Calculated properties

Stillinger-Weber (force field) run on monoclinic ordered Cd0.2Zn0.8Te0.5S0.1Se0.4 in Pm, no. 6 finished: speed of sound (shear waves, polycrystal) = 2.273 km s⁻¹, θD from the mean sound velocity = 255.1 K
DFT (PBE) run on Co3Cu in Pm-3m finished: V/N = 11.2 A^3/atom
HSE06@PBE run on rock-salt NaBr in Fm-3m, (001) surface, 6.0 Å film finished: calculated minimum vertical band gap = 5.403 eV [lab value: bulk NaBr (NaCl structure, Fm-3m): band gap 7.5 eV (approximate value)]
SevenNet-l3i5 (machine-learned potential) run on LaNiAlSb in Pmn21 finished: formation enthalpy = -0.56 eV/atom
DFT (PBEsol) run on orthorhombic RuNiGe2 in Pmc21, no. 26 finished: length of lattice vector a = 3.128 Å, b-axis length = 6.159 Å, c-axis lattice parameter = 5.723 Å, density = 9.187 g/cc, mean distance to the closest neighbouring atom = 2.383 Å, shortest nearest-neighbor distance = 2.354 Å
MACE-MPA-0 (machine-learned potential) run on monoclinic ScAl3O6 in Cm, no. 8, neutral vacancy on the O sublattice (next to 2 Al and 1 Sc), 30-atom supercell, referenced to the pure elements finished: ΔEf = 7.30 eV
DFT (r2SCAN) run on orthorhombic BaTiO3 (barium titanate) in Cmm2, no. 35, substitutional N on the O site (6-fold site), +2.4% biaxial strain in the (110) plane, 1/18 doping (remark: doubtful) finished: calculated largest energy gap near the Fermi level = 1.372 eV [lab value: undoped BaTiO3 (tetragonal perovskite): band gap 3.2 eV (approximate value)]
DFT (PBE) run on W3MoO12 in P4, V substituting for W (site 3 of 3), 1 in 6 (remark: doubtful: the moment doesn't fit the electron count, so bands are partly filled on this k-mesh) finished: total spin magnetic moment of the cell = 0.556 Bohr magnetons, max. atomic spin moment ms = 0.083 Bohr magnetons
DFT (PBEsol) run on rhombohedral ordered In0.5Ga0.5P0.5Sb0.5 in R3m, no. 160, -0.75% biaxial strain in the (0001) plane, indexed on the ordered cell finished: length of lattice vector a = 4.207 Å, c-axis lattice parameter = 20.82 Å
DFT (r2SCAN) run on Au2Ag in P-3m1, (0001) surface, 21.1 Å film finished: surface energy per unit area = 0.74 J/m2
DFT (LDA) run on Cs5KCl6 in C2/m finished: formation enthalpy = -2.14 eV/atom
optB88-vdW run on rhombohedral GeBiSbTe4 in R3m, no. 160 finished: V/N = 34.0 A^3/atom
PBE+D3(BJ) run on cubic strontium stannate in Pm-3m, no. 221 finished: calculated energy gap = 0.72 eV [lab value: SrSnO3 (orthorhombic perovskite, Pnma): band gap 4.27 eV (indirect)]
DFT (LDA) run on tetragonal TiTaRu2 in P4/mmm, no. 123 finished: electronic density of states near the Fermi level (within about 0.4 eV) = 1.045 states/eV per atom
PW91 run on rhombohedral ordered Ti0.5Zr0.5N in R-3m, no. 166, neutral vacancy on the N sublattice, 28-atom supercell, referenced to the pure elements (remark: doubtful: it includes the strain energy of another functional's geometry) finished: ΔEf = 3.34 eV
r2SCAN+rVV10 run on monoclinic ordered PtS0.2SeTe0.8 in Cm, no. 8 finished: electronic density of states near the Fermi level (within about 0.4 eV) = 0.253 states/eV per atom
DFT (PBE) run on trigonal ordered Ge0.75Si0.25 in P3m1, no. 156, substitutional P on the Ge site (site 5 of 9), 1/27 substitution finished: calculated ε(lowest unoccupied) − ε(highest occupied) = 0.000 eV
revPBE run on monoclinic ordered In0.5Sc0.25Al0.25N in P2/m, no. 10 finished: mh* (harmonic average over directions) = 0.469 m_0
DFT (LDA) run on NaCl-type gadolinium antimonide, (001)-oriented surface, 15.3 Å slab (remark: doubtful) finished: electronic density of states near the Fermi level (within about 0.2 eV) = 0.175 states/eV per atom, spin polarisation of the electronic states near the Fermi level = -6.25 %
DFT (PBE) run on cubic Cu3O4 in Fd-3m, no. 227 finished: electronic density of states near the Fermi level (within about 0.4 eV) = 0.859 states/eV per atom, spin polarisation of the electronic states near the Fermi level = 21.20 %, max. atomic spin moment ms = 0.516 Bohr magnetons
DFT (PBE) run on orthorhombic In4AlB3Sb4As4 in Imm2, no. 44 finished: electronic density of states near the Fermi level (within about 0.4 eV) = 0.173 states/eV per atom
DFT (PBE) run on orthorhombic ordered SnS1.5Te0.5 in Imm2, no. 44, (010)-oriented surface, 8.0 Å slab finished: ionization energy = 5.70 eV
PBE+D3(BJ) run on monoclinic HfVSe4 in P2/m, no. 10, nanosheet, 1L nanosheet finished: mean distance to the closest neighbouring atom = 2.557 Å, distance between the outermost atomic planes = 3.246 Å, length of lattice vector a = 3.532 Å, b-axis length = 6.139 Å
DFT (PBEsol) run on tetragonal ordered Ba0.5Sr0.5TiO3 in P4mm, no. 99, neutral vacancy on the O sublattice (site 1 of 4), supercell of 30 atoms (remark: doubtful: the moment doesn't fit the electron count, so bands are partly filled on this k-mesh) finished: total spin magnetic moment of the cell = 0.878 Bohr magnetons, max. atomic spin moment ms = 0.126 Bohr magnetons
DFT (PBE) run on tetragonal KIn4 in I4/mmm, no. 139, substitutional Cs on the K site, 1/5 substitution finished: length of lattice vector a = 4.984 Å, c-axis lattice parameter = 12.96 Å, mean distance between the dopant and its 16 nearest neighbours = 3.967 Å, ΔV_atom/V_atom = 1.548 %
MACE-MPA-0 (machine-learned potential) run on monoclinic LuSc5Ta2O14 in C2, no. 5 finished: isotropic shear modulus μ (Hill approximation) = 81.64 GPa, modulus of elasticity (Hill average) = 206.8 GPa, highest phonon frequency at q = 0 for the cell used in the calculation = 909.1 1/cm, E_mix (ref. Lu3TaO7 and Sc3TaO7, both C2221) = -10.24 meV/atom, VRH Poisson's ratio = 0.267, longitudinal wave velocity of the polycrystalline aggregate = 6.440 km s⁻¹
DFT (PBE) run on GaAl in Aem2, Pb substituting for Ga, 1 in 16 finished: mean distance between the dopant and its 7 nearest neighbours = 3.232 Å, ΔV_atom/V_atom = 0.564 %
DFT (PBEsol) run on orthorhombic NiB (nickel monoboride) in Cmcm, no. 63, (001)-oriented surface, 10.4 Å slab finished: mean distance to the closest neighbouring atom = 1.929 Å, geometric slab thickness excluding atomic radii = 8.827 Å, shortest nearest-neighbor distance = 1.786 Å
DFT (PBE) run on CoNi2Si6 in I4/mmm, (100) surface, 5.7 Å film finished: surface energy per unit area = 1.50 J/m2
HSEsol run on trigonal HfSSe in P3m1, no. 156 finished: calculated largest energy gap near the Fermi level = 1.165 eV, calculated ε(lowest unoccupied) − ε(highest occupied) = 1.165 eV
r2SCAN+rVV10 run on hexagonal ordered Ta0.5Nb0.5SeTe in P-6m2, no. 187 (remark: doubtful) finished: electronic density of states near the Fermi level (within about 0.4 eV) = 0.760 states/eV per atom
PBE+D3 run on orthorhombic HAlO2 in Cmc21, no. 36 (remark: doubtful: it includes the strain energy of another functional's geometry) finished: formation enthalpy = -2.33 eV/atom [lab value: formation enthalpy -995.3 kJ/mol (powder, high-temperature oxide-melt calorimetry)]